First-principles data

In3VO6 (R3) by r²SCAN+U -> volume per atom 12.1 Å^3/atom
Sc4Bi3Se (R-3m) by r²SCAN+rVV10 -> volume per atom 25.1 Å^3/atom
BaTi6O13 (P-1) by DFT-HSE06 -> volume per atom 11.5 Å^3/atom [experiment: volume = 11.44 Å³/atom (diffraction)]
Au3Hg7 (C2/m) by DFT-r2SCAN -> volume per atom 23.5 Å^3/atom
Hf2Ta2C3 (R-3m) by DFT (LDA) -> volume per atom 12.6 Å^3/atom
Ti2NbAl5 (I4/mmm) by DFT-r2SCAN -> volume per atom 15.9 Å^3/atom
Ti10HgPbSb4 (I422) by DFT-r2SCAN -> volume per atom 18.8 Å^3/atom
InAl2Sb3 (Cc) by r²SCANh -> volume per atom 30.9 Å^3/atom
C40 CrSi2 (P6_222) by DFT-HSE06 -> volume per atom 11.4 Å^3/atom [experiment: volume = 12.02 Å³/atom (diffraction)]
GdCuW2O8 (P-1) by r²SCAN+U -> volume per atom 12.6 Å^3/atom [experiment: volume = 12.63 Å³/atom (diffraction)]
CuNiF6 (R-3) by DFT-r2SCAN -> volume per atom 10.8 Å^3/atom
ZnHfTe (P4/nmm) by DFT-r2SCAN -> volume per atom 23.6 Å^3/atom
SrSeO4 (P21/c) by DFT-r2SCAN -> volume per atom 14.6 Å^3/atom [experiment: volume = 14.52 Å³/atom (diffraction)]
rock-salt YAs (Fm-3m) by r²SCAN+rVV10 -> volume per atom 24.4 Å^3/atom [experiment: volume = 24.21 Å³/atom (diffraction)]
rutile GeO2 (P4_2/mnm) by r²SCANh -> volume per atom 9.2 Å^3/atom [experiment: volume = 9.20 Å³/atom (diffraction)]
AgZn2AlTe4 (I-42m) by DFT-r2SCAN -> volume per atom 29.6 Å^3/atom
Tl2Cu2ZrS4 (C2/m) by r²SCAN+rVV10 -> volume per atom 20.6 Å^3/atom
KPrTe2 (R-3m) by DFT-r2SCAN -> volume per atom 38.3 Å^3/atom [experiment: volume = 37.21 Å³/atom (diffraction)]
AgCd2AlTe4 (I-42m) by DFT-r2SCAN -> volume per atom 32.9 Å^3/atom
Rb5TbO4 (Pmmn) by r²SCAN+rVV10 -> volume per atom 24.7 Å^3/atom
ordered ScIn0.5Al0.5 (Fm-3m) by DFT-r2SCAN -> volume per atom 20.8 Å^3/atom
GaAl3As4 (P-43m) by HSEsol -> volume per atom 22.5 Å^3/atom
BaTa7O9 (P4/mmm) by DFT-r2SCAN -> volume per atom 12.8 Å^3/atom
SnVO4 (Cmmm) by DFT-HSE06 -> volume per atom 10.8 Å^3/atom